{"compound": "ZnCd₃Se₄", "space_group": "P4̄3m", "method": "DFT-PBE", "CBM effective mass [m_0]": 0.06}
{"compound": "iron thiophosphate (FePS₃)", "space_group": "C2/m", "system": "-1.2% equibiaxial strain in (001)", "method": "DFT (LDA)", "remark": "not the ground state", "net spin moment [μB/atom]": 0.0}
{"compound": "YMn6Sn6", "space_group": "P6/mmm", "system": "+2.4% uniaxial strain along [0001]", "method": "WC", "DOS near EF (about ±0.4 eV) [states/eV per atom]": 0.609, "spin polarisation near the Fermi level [%]": -17.34, "largest local spin magnetic moment μ_spin [μ_B]": 2.430, "expt.": "unstrained YMn6Sn6 (P6/mmm): ordered moment 2.15 μB (powder, for Mn, 2 K, neutron diffraction)"}
{"compound": "Ga₃Al₂N₂As₃", "space_group": "R3m", "method": "DFT-HSE06", "calculated bandgap [eV]": 0.0}